DFT results

At the MACE-MPA-0 (machine-learned potential) level, YInGa2O6 (yttrium indium gallium oxide) (R3, No. 146) shows a bulk modulus of 138 GPa.
According to GGA-PBEsol, MgZn7S8 (Pm) has a density of 3.897 g/cm³, a mean distance to the nearest neighbour of 2.327 Å, a lattice constant a of 6.604 Å, a lattice constant b of 3.810 Å, a lattice constant c of 12.51 Å and a β of the conventional cell of 90.02 °.
Experimentally, GaTe0.5Se0.5 (alloy, monoclinic, C2/m) has a band gap of 1.8 eV (nanostructure, photoluminescence). According to GW (G0W0 from PBE), ordered GaTe0.5Se0.5 (R3m, No. 160) (-1.5% biaxial strain in the (0001) plane) has a computed smallest direct gap of 1.343 eV.
At the PBEsol+U level, Sr2TiMnO6 (strontium titanium manganese oxide) (Fm-3m, No. 225) (remark: not the ground state) shows a largest spin moment on one atom of 2.632 μB.
According to PET-OMAD-S (machine-learned potential), ordered Cd0.75Mg0.25S0.75Se0.25 (R3m, No. 160) has a shear modulus (Hill average) of 15.90 GPa, a Young's modulus (Hill average) of 43.61 GPa, an elastic constant C11 of 82.50 GPa, an elastic constant C12 of 45.88 GPa, an elastic constant C13 of 40.97 GPa and an elastic constant C33 of 88.81 GPa.
According to PET-MAD-S 1.6 (machine-learned potential), GaBNP (Amm2, No. 38) (remark: doubtful: it includes the strain energy of another functional's geometry) has a formation energy of 0.12 eV/atom.
According to WC, Si3C5 (P-43m) (-2.25% biaxial strain in the (001) plane) has a volume of 8.9 Å³/atom.
According to r2SCAN meta-GGA, ordered Sc0.8In0.2N (C2/m, No. 12) (+2% biaxial strain in the (001) plane, other dimensions held) has an electron effective mass of 0.44 m_e.
According to PBE0@PBE, ZnGa6SiN8 (Pm, No. 6) has a computed smallest direct gap of 3.833 eV.
According to GGA-PBE, MgNiCr4O8 (F-43m) (+1.2% biaxial strain in the (111) plane) (remark: doubtful) has a density of states within about 0.4 eV of the Fermi level of 0.591 states/eV per atom and a spin polarisation near the Fermi level of 19.67 %.
Experiment gives InGaO3 (P63/mmc) a volume of 11.42 Å³/atom (diffraction). At the GGA-PBE level, InGaO3 (indium gallium oxide) (R-3c, No. 167) shows a volume of 11.2 Å³/atom.
According to HSE03, ScAlO3 (scandium aluminum oxide) (R32, No. 155) has a computed smallest direct gap of 6.206 eV.
According to PBE+D3(BJ), ordered W0.5Mo0.5S2 (P-6m2, No. 187) (-3% biaxial strain in the (0001) plane) has a strain normal to the (0001) plane of 1.033 %.
At the GGA-PBE level, Ca2ScTaO6 (calcium scandium tantalum oxide) (P4/mmm, No. 123) (remark: doubtful: it includes the strain energy of another functional's geometry) shows a formation energy of -3.03 eV/atom.
When LaAlO3 (perovskite, R-3c) is measured, the formation enthalpy is -1801.6 kJ/mol, or -3.7345 eV/atom (298 K). According to GGA-PBE, LaAlO3 (lanthanum aluminum oxide) (P3m1, No. 156) has a formation energy of -2.77 eV/atom.
According to GGA-PBEsol, Mg2SnO4 (magnesium tin oxide) (P-3m1, No. 164) (remark: without LO-TO splitting) has a highest zone-center phonon of 719 cm-1.
Measurements on GeBi4Te7 (P-3m1) find a formation enthalpy of -231.7 kJ/mol (298 K, EMF). According to rVV10, GeBi4Te7 (P-3m1, No. 164) has a formation energy of -0.21 eV/atom.
At the DFT-LDA level, Ti2NbN3 (C2/m) shows a formation energy of -1.90 eV/atom.
At the DFT-LDA level, the Ta-W-Co compound TaWCo6 (P4/mmm, No. 123) (on the lattice of TaWRu6) shows a magnetic moment of 0.32 μB/atom.
At the MACE-MPA-0 (machine-learned potential) level, ordered PtSi0.25Ge0.75 (Pm, No. 6) (-0.5% biaxial strain in the (010) plane) shows an energy relative to the unstrained cell of 0.410 meV/atom and a mean in-plane stress, positive in tension of -0.811 GPa.
According to GGA-PBEsol, spinel Na2WO4 has a hole mass (harmonic mean over directions) of 4.211 m_e.
According to GGA-PBE, Ca5Cr2Sb6 (calcium chromium antimonide) (Pbam, No. 55) has a largest spin moment on one atom of 3.160 μB.
At the GGA-PBE level, the La-Y-Os-Mg compound LaYOsMg (F-43m, No. 216) (on the lattice of LuYOsMg) shows a density of states within about 0.2 eV of the Fermi level of 0.709 states/eV per atom and a mean Fermi velocity of 4.385 10⁵ m/s.
At the GGA-PBE level, HfTi3Si2Ge2 (Pm) shows a volume of 16.2 Å³/atom.